SnGe2 in P6222 | LDA | density of states within about 0.2 eV of the Fermi level 0.456 states/eV per atom
Cd5Se2Te5Zn2 in R3m, no. 160 | LDA | computed band gap 0.2 eV
ZnTlN3O6 in R3, on the lattice of CdTlN3O6 | HSE | mean distance to the nearest neighbour 1.485 Å | mean distance from the Zn site to its 9 nearest neighbours 2.553 Å
Co3Fe5 in I4/mmm, no. 139 | MACE-MPA-0 (machine-learned potential) | shear modulus (Hill average) 108.9 GPa | Young's modulus (Hill average) 279.6 GPa | elastic constant C11 380.6 GPa | elastic constant C12 99.43 GPa | elastic constant C13 165.7 GPa | elastic constant C33 312.8 GPa
CuGaMg2Se4 in Fmm2, no. 42 | HSE | computed band gap 2.3 eV
GeIr in P63mc, no. 186 | r²SCAN | density of states within about 0.2 eV of the Fermi level 0.508 states/eV per atom | mean Fermi velocity 5.981 10⁵ m/s | energy relative to the Pnma structure 526.4 meV/atom
CsCl-type BaS, at 1.5 GPa | HSE | computed smallest direct gap 2.488 eV | hole mass (harmonic mean over directions) 0.443 m_e; vs expt.: BaS (phase not stated) at ambient pressure: smallest direct gap 3.94 eV (2 K, at X)
NbSSe5Sn2 in P3m1, no. 156, at 3 GPa | r2SCAN+rVV10 | density of states within about 0.2 eV of the Fermi level 0.251 states/eV per atom
CoNi5 in C2/m, -1% biaxial strain in the (001) plane | PBEsol+DMFT | largest lasting moment of a d shell in the paramagnet 1.243 μB | largest instantaneous moment of a d shell 1.737 μB | mass enhancement of the quasiparticles 2.437
tetragonal GaMn3 | MACE-MPA-0 (machine-learned potential) (remark: not the ground state; doubtful: it relaxed to a cell whose proportions differ from the given one's by over 8%) | elastic Debye temperature 383.7 K
AgCu2Mn in R-3m, no. 166 | r²SCAN | density of states within about 0.4 eV of the Fermi level 0.327 states/eV per atom | largest spin moment on one atom 4.094 μB
C5H8F4N2O in C2/c, no. 15 | rVV10 | volume 9 Å³/atom; vs expt.: volume 9.04 Å³/atom (93 K, diffraction)
C16F8I2 in P21/c, no. 14, at 2 GPa | r2SCAN+D3(BJ) (remark: doubtful) | hole mass (harmonic mean over directions) 2.639 m_e
VRu in Imma | r²SCAN | volume 13 Å³/atom; vs expt.: VRu (Pm-3m): volume 13.50 Å³/atom (diffraction)
Ca2O6ScTa in Fm-3m, no. 225, on the lattice of Ca2ScBiO6 | r²SCAN (remark: doubtful: two programs disagree under PBEsol) | computed band gap 3.6 eV
Hg4Se5TeZn2 in P3m1, no. 156 | Stillinger-Weber (force field) | lowest optical phonon at the zone centre (negative if imaginary) 22.37 cm⁻¹